Computed values

PET-OMat-S (machine-learned potential) gives rhombohedral SnInRhBa (R3m) an elastic constant C44 of 20.68 GPa, a Poisson's ratio (Hill average) of 0.337, a longitudinal speed of sound in a polycrystal of 3.357 km/s, a transverse speed of sound in a polycrystal of 1.663 km/s and an elastic Debye temperature of 180.7 K.

EAM (force field) gives C16 NiZr2 (+0.75% strain applied along the [110] axis) a volume of 18 Å³/atom. Experiment gives unstrained NiZr2 (I4/mcm) a volume of 18.32 Å³/atom (diffraction).

PET-OMAD-S (machine-learned potential) predicts that tetragonal In2Au2Ba (I4/mmm) has a volume of 25 Å³/atom. Measurements on In2Au2Ba (Pnma) find a volume of 25.51 Å³/atom (293 K, diffraction).

DFT-r2SCAN predicts that monoclinic CdZnHgSe3 (Cc) has a mean electron effective mass of 0.06 m_e.

SevenNet-l3i5 (machine-learned potential) gives monoclinic Bi2Ga2Cs2O (C2/m) a volume of 36 Å³/atom.

MACE-MPA-0 (machine-learned potential) predicts that tetragonal Pd3LiCa8 (P422) has a shear modulus (Hill average) of 14.08 GPa, a Young's modulus (Hill average) of 36.21 GPa, an elastic constant C11 of 51.20 GPa, an elastic constant C12 of 19.98 GPa, an elastic constant C13 of 17.87 GPa and an elastic constant C33 of 41.73 GPa.

r2SCAN50 gives Ca3BAsO3 (P63/mmc) a theoretical band gap of 5.2 eV.

DFT-HSE06 gives rhombohedral GaNiCu3Zr (R3m) (remark: doubtful: the cell and its end members may not have kept one structure) an energy of mixing from ZrNi4Ga and ZrCu4Ga in the F-43m structure of -61.70 meV/atom.

DFT-PBEsol gives monoclinic HfCu2Se3 (C2/m) a lowest optical phonon at the zone centre (negative if imaginary) of 40.45 cm⁻¹, a mean lattice thermal conductivity at 300 K of 2.036 W/(m K) and a mean lattice thermal conductivity at 300 K with a single isotope of each element of 2.041 W/(m K).

DFT (LDA) gives trigonal Pb7Ge4Si (P3m1) (in the unit cell of Sn7Ge4Si) a density of states within about 0.4 eV of the Fermi level of 0.269 states/eV per atom.

PBEsol+DMFT gives monoclinic NbTaGa2O8 (P2) a largest lasting moment of a d shell in the paramagnet of 0.050 μB and a largest instantaneous moment of a d shell of 1.352 μB.

DFT-PBEsol gives MgZn2SeTe2 (P3m1) a lowest optical phonon at the zone centre (negative if imaginary) of 37.50 cm⁻¹, a mean lattice thermal conductivity at 300 K of 5.857 W/(m K), a lattice thermal conductivity across the c axis at 300 K of 6.119 W/(m K), a lattice thermal conductivity along the c axis at 300 K of 5.335 W/(m K) and a mean lattice thermal conductivity at 300 K with a single isotope of each element of 6.038 W/(m K).

DFT-r2SCAN predicts that monoclinic Ag2BaSiTeS2Se (Cm) (remark: doubtful: the cell and its end members may not have kept one structure) has an energy of mixing from BaAg2SiS3Se and BaAg2SiTe3Se in the Cm structure of 17.91 meV/atom.

MACE-MPA-0 (machine-learned potential) gives cubic Nb3TaC4 (Pm-3m) a formation energy of -0.6 eV/atom.

PET-OMat-S (machine-learned potential) predicts that Be2Zn3CdSe2Te4 (C2) (-1% uniaxial strain along [100]) (remark: without LO-TO splitting) has a highest zone-center phonon frequency of 454 cm-1.

SevenNet-0 (machine-learned potential) gives cubic PtCo3N (Pm-3m) (under biaxial strain of -2% in the (001) plane) an energy relative to the unstrained cell of 11.46 meV/atom and a mean in-plane stress, positive in tension of -9.080 GPa.

rev-vdW-DF2 predicts that orthorhombic Co2Pt (Cmcm) has a theoretical band gap of 0.0 eV.

LAK gives cubic Al4Ni3Pt (Im-3m) a volume of 13 Å³/atom.

RS-DDH predicts that tetragonal LiO (P4_2/mnm) (under biaxial strain of -1% in the (001) plane) has a theoretical band gap of 7.6 eV. When unstrained LiO (P63/mmc) is measured, the optical gap is 3.0 eV (powder, 295 K, UV/Vis diffuse reflectance).

DFT-r2SCAN predicts that tetragonal MnCs2Cl5Br (I4mm) has a lowest optical phonon at the zone centre (negative if imaginary) of 49.73 cm⁻¹.

DFT-HSE06 gives rhombohedral AlZnPS (R3m) (under biaxial strain of +1% in the (10-10) plane) a theoretical smallest direct gap of 3.015 eV.

DFT-HSE06 predicts that L10 VIr (P4/mmm) (-0.5% biaxial strain in the (100) plane) has a density of states within about 0.2 eV of the Fermi level of 0.757 states/eV per atom, a mean Fermi velocity of 5.882 10⁵ m/s, an energy relative to the unstrained cell of 1.166 meV/atom and a mean in-plane stress, positive in tension of -2.836 GPa.

DFT-r2SCAN predicts that WZ InP (-4.5% biaxial strain in (10-10), no Poisson relaxation) has a mean distance to the nearest neighbour of 2.477 Å, a shortest distance from In to its first shell of neighbours of 2.477 Å and a longest distance from In to its first shell of neighbours of 2.491 Å.

DFT-r2SCAN predicts that In4N2PSb (P3m1) (-2% biaxial strain in the (0001) plane) (remark: doubtful: the k-mesh, or the interpolation on it, may be too coarse) has a lattice constant c of 13.47 Å and a longest distance from In to its first shell of neighbours of 2.727 Å.